First-principles data

crystal  space group  system  functional  remark  result  expt.
Zn2HgSTe2  Imm2, No. 44  -  MACE-MPA-0 (machine-learned potential)  -  lowest zone-centre optic mode frequency (negative when imaginary) 28.24 cm⁻¹  -
Hf2TaNbGe2  Immm  -  DFT (PBEsol)  -  θD^el 300.2 K  -
ScTaTiFe3 intermetallic  I4/mmm, No. 139  -  hybrid DFT (HSE06)  -  average DOS within approximately ±0.4 eV of the Fermi level 0.122 states/eV per atom; E_mix (ref. ScTi2Fe3 and ScTa2Fe3, both P4/mmm) 28.34 meV per atom  -
MgLa3O (magnesium lanthanum oxide)  Pm-3m, No. 221  -  DFT (PBEsol)  -  isotropic shear modulus μ (Hill approximation) 34.24 GPa; Young's modulus (Voigt–Reuss–Hill average) 86.57 GPa; elastic stiffness c11 110.3 GPa; elastic stiffness c12 36.66 GPa; elastic stiffness c44 32.61 GPa; free-carrier plasma energy averaged over all directions 4.632 eV  -
zinc-blende ZnTe  -  -  bond-order (force field)  -  atomic volume 27.4 Å^3/atom  volume 28.22 Å³/atom (diffraction)
ThNF  R-3m  +1.5% biaxial strain in the (0001) plane  hybrid DFT (HSE06)  -  calculated band gap 3.29 eV  unstrained ThNF (R-3m): band gap 3.0 eV (approximate experimental value)
tungsten sulfoselenide (WSeS)  P-6m2, No. 187  superlattice with 2/2 periodicity  HSE06+D3(BJ)  -  calculated band gap 1.15 eV  WSeS (P3m1): optical gap 1.9 eV (film, 1 layer, 0 K, photoluminescence)
Cu2HgBrCl2I  P1, No. 1  -  GFN1-xTB (tight binding)  -  calculated band gap 2.20 eV  -
LiZnSbO4  I-4, No. 82  -  r²SCAN+rVV10  -  atomic volume 13.4 Å^3/atom  -
Sc2Se3  Immm  +1% uniaxial strain along [010]  DFT (r2SCAN)  -  longest Sc–neighbour distance in the first coordination sphere 2.733 Å; mean strain normal to the load axis -0.212 %  -
CsRbSe (cesium rubidium selenide)  F-43m, No. 216  -  rSCAN  doubtful  directional harmonic mean hole mass ⟨1/mh*⟩⁻¹ 2.332 m0  -
NiAgCu3 intermetallic  Imm2, No. 44  (001)-plane biaxial strain: +3%  DFT (r2SCAN)  -  lowest zone-centre optic mode frequency (negative when imaginary) 99.69 cm⁻¹  -
MgTiPd2 intermetallic  Fm-3m, No. 225  -  hybrid DFT (HSE06)  -  average DOS within approximately ±0.2 eV of the Fermi level 0.558 states/eV per atom; average electron speed at the Fermi level 5.803 10⁵ m/s; isotropic shear modulus μ (Hill approximation) 37.57 GPa; Young's modulus (Voigt–Reuss–Hill average) 103.2 GPa; elastic stiffness c11 160.7 GPa; elastic stiffness c12 124.4 GPa  -
ordered P2Se0.75S0.25  Cm, No. 8  -  r²SCAN+D3(BJ)  -  calculated band gap 0.38 eV  -
NbMoVCrC2  P4mm, No. 99  -  DFT (r2SCAN)  without LO-TO splitting  highest optical phonon frequency at Γ 696 cm⁻¹  -
Cd2YPO6  R-3, No. 148  -  DFT (PBEsol)  -  static εr 32.1  -
Hf2Ti3Ir intermetallic  R-3m, No. 166  -  DFT (r2SCAN)  -  density 10.67 g cm⁻³; avg. NN distance rNN 2.733 Å; lattice parameter along the a axis 5.518 Å; lattice constant c 12.27 Å; ⟨dNN⟩ (Hf site, 16-fold coordination) 3.172 Å  -
NiPt intermetallic  R-3m, No. 166  (10-10)-plane biaxial strain: +1.5%  DFT (PBEsol)  -  magnetic moment per atom 0.49 μ_B/atom  unstrained Ni0.5Pt0.5 (alloy, Fm-3m): saturation moment per atom 0.22 μB (average moment per atom)
indium tantalate (InTaO4)  C2/m, No. 12  -  mBEEF  -  calculated band gap 4.37 eV  -
Ba3ZrSnPbO9  P3m1, No. 156  -  DFT (LDA)  doubtful  directional harmonic mean hole mass ⟨1/mh*⟩⁻¹ 1.121 m0  -
RbK3Na2As2  P3m1  -3% uniaxial strain along [11-20], other dimensions held  DFT (r2SCAN)  -  lowest zone-centre optic mode frequency (negative when imaginary) 49.14 cm⁻¹  -
AgGaGeSeS3  P1, No. 1  -  r²SCANh  -  calculated minimum direct band gap 2.937 eV  -
Ag2IrCuAl2 intermetallic  F222, No. 22  lattice fixed to that of Ru2IrCuAl2  hybrid DFT (HSE06)  -  calculated band gap 0.00 eV  -
Ba2IrCu  R3m  at 2 GPa  hybrid DFT (HSE06)  -  atomic volume 32.7 Å^3/atom  -